First-principles data

CaMn₄O₈ in R-3m, (0001)-plane biaxial strain: +0.5% / PBEsol / cell length a: 5.638 Å / c-axis length: 16.59 Å / ρ: 4.229 g/cc / average nearest-neighbor distance: 1.948 Å / shortest O–X distance (X in the first shell): 1.899 Å / longest O–neighbour distance in the first coordination sphere: 1.938 Å
B1 silicon carbide / PET-OMAD-S (machine-learned potential) / E_f: 0.39 eV atom⁻¹; vs expt.: SiC (phase not stated): formation enthalpy -65.3 kJ/mol (298 K)
CdMgO₆Zn₄ in Cm / PBE+D3(BJ) (remark: doubtful: it includes the strain energy of another functional's geometry) / E_f: -1.52 eV atom⁻¹
HfPtS₄ in P2/m, -1.6% axial strain in the [001] direction / PBE+D3(BJ) / electron effective mass m*: 0.43 m_e
half-Heusler PtSnZr / WC / computed E_gap: 1.00 eV
Ga₅InN₆ in R3 / MACE-MPA-0+D3(BJ) (machine-learned potential) / E_f: -0.52 eV atom⁻¹
As₂Ni₂Sr in I4/mmm, (001)-plane biaxial strain: +2% / PBE (remark: without LO-TO splitting) / maximum zone-center phonon frequency (no LO-TO splitting): 212 1/cm
MnCoGe in P63/mmc, +2% biaxial strain in the (0001) plane / PBEsol / density of states within about 0.2 eV of the Fermi energy: 0.773 states/eV per atom / DOS spin polarization near EF: -7.58 % / maximum spin magnetic moment on a single atom: 2.591 Bohr magnetons / strain energy per atom: 12.80 meV per atom / average in-plane normal stress (+ tensile, − compressive): 8.633 GPa; vs expt.: MnCoGe (hexagonal Ni2In-type, P63/mmc): ordered moment 2.4 μB (for Mn, NMR)
LaNiSi in I41md, -3% biaxial strain in the (001) plane / MACE-MPA-0 (machine-learned potential) / strain energy per atom: 10.93 meV per atom / average in-plane normal stress (+ tensile, − compressive): -2.779 GPa
NbP₂Ta in R-3m / PBEsol / E_f: -0.60 eV atom⁻¹
Ta₂O₅ (tantalum(V) oxide) in I4/mmm / LDA / computed E_gap: 1.55 eV; vs expt.: Ta2O5 (phase not stated): band gap 4.0 eV (approximate)
CuO (copper(II) oxide) in P4₂/mmc / PBE / atomic volume: 11.2 Å^3/atom; vs expt.: CuO (C2/c): volume 10.13 Å³/atom (diffraction)